r2SCAN+U gives Tl2MgCr3F12 [R-3m] an average volume per atom of 15 Å³/atom.
r2SCAN predicts that Y2Au2Zn [P4/mbm] has an average volume per atom of 23 Å³/atom.
r2SCAN gives hexagonal Ta2Ni3Ga [P63/mmc, no. 194] an average volume per atom of 13 Å³/atom.
r2SCAN gives monoclinic Mn2Pt3Ga [C2/m, no. 12] an average volume per atom of 15 Å³/atom.
r2SCAN gives orthorhombic ScTi2Ni4Ge4 [Immm, no. 71] an average volume per atom of 14 Å³/atom.
r2SCAN gives cubic CaBe13 [Fm-3c, no. 226] an average volume per atom of 10 Å³/atom.
r2SCAN predicts that La2Pt6Si [C2/m] has an average volume per atom of 19 Å³/atom.
r2SCAN gives trigonal SrCaCu2P2 [P-3m1, no. 164] an average volume per atom of 19 Å³/atom.
r2SCAN predicts that monoclinic Sr2Rh2Si [C2/c, no. 15] has an average volume per atom of 23 Å³/atom.
r2SCAN+rVV10 predicts that triclinic C20H14Br2O2 [P-1, no. 2] has an average volume per atom of 11 Å³/atom.
r2SCAN+rVV10 predicts that trigonal NaCuMnTe2 [P3m1, no. 156] has an average volume per atom of 25 Å³/atom.
r2SCAN gives Ni3Cu [P63/mmc] an average volume per atom of 11 Å³/atom.
r2SCAN predicts that tetragonal NaSr2CmTi4O12 [P-42m, no. 111] has an average volume per atom of 12 Å³/atom.
r2SCAN predicts that rhombohedral Hf3NbV8 [R3m, no. 160] has an average volume per atom of 16 Å³/atom.
r2SCAN gives monoclinic Mg2MnSc3S8 [C2/m, no. 12] an average volume per atom of 21 Å³/atom.
r2SCAN gives monoclinic W2Rh3Ir3 [Pm, no. 6] an average volume per atom of 14 Å³/atom.
r2SCAN+rVV10 predicts that orthorhombic Ra3SrS4 [Cmmm, no. 65] has an average volume per atom of 34 Å³/atom.
r2SCAN predicts that hexagonal ErZnAl [P63/mmc, no. 194] has an average volume per atom of 20 Å³/atom.
r2SCAN gives PbWO4-III [P21/c] an average volume per atom of 14 Å³/atom. In the lab, PbWO4 (I41/a) shows a volume of 14.87 Å³/atom (1 K, diffraction).
r2SCAN predicts that orthorhombic CuZn2Ga [Cmcm, no. 63] has an average volume per atom of 14 Å³/atom.
r2SCAN predicts that monoclinic AuO [P21/c, no. 14] has an average volume per atom of 15 Å³/atom.
r2SCAN gives rhombohedral Mg3Ni7B2 [R-3m, no. 166] an average volume per atom of 12 Å³/atom.
r2SCAN predicts that tetragonal TiAg4Zn5 [P4/mmm, no. 123] has an average volume per atom of 16 Å³/atom.
r2SCAN gives Sr3CaCu [Pm-3m] an average volume per atom of 45 Å³/atom.
r2SCAN gives trigonal WMo3Fe8 [P3m1, no. 156] an average volume per atom of 13 Å³/atom.
r2SCAN predicts that trigonal Ba3In2MoO9 [P-3m1, no. 164] has an average volume per atom of 14 Å³/atom.
r2SCAN predicts that tetragonal Y2WO6 [P42/mnm, no. 136] has an average volume per atom of 14 Å³/atom. When Y2WO6 (P212121) is measured, the volume is 13.01 Å³/atom (diffraction).
r2SCAN gives tetragonal Li2HgHfF8 [I-4, no. 82] an average volume per atom of 12 Å³/atom.
r2SCAN+rVV10 predicts that orthorhombic Cs5TaO4F2 [Amm2, no. 38] has an average volume per atom of 26 Å³/atom.
r2SCAN predicts that La5Ru3Zn2 [I213] has an average volume per atom of 24 Å³/atom.
r2SCAN gives trigonal Pd2Ga3 [P-3m1, no. 164] an average volume per atom of 16 Å³/atom.
r2SCAN predicts that hexagonal La3Mg3PdAu2 [P-62m, no. 189] has an average volume per atom of 25 Å³/atom.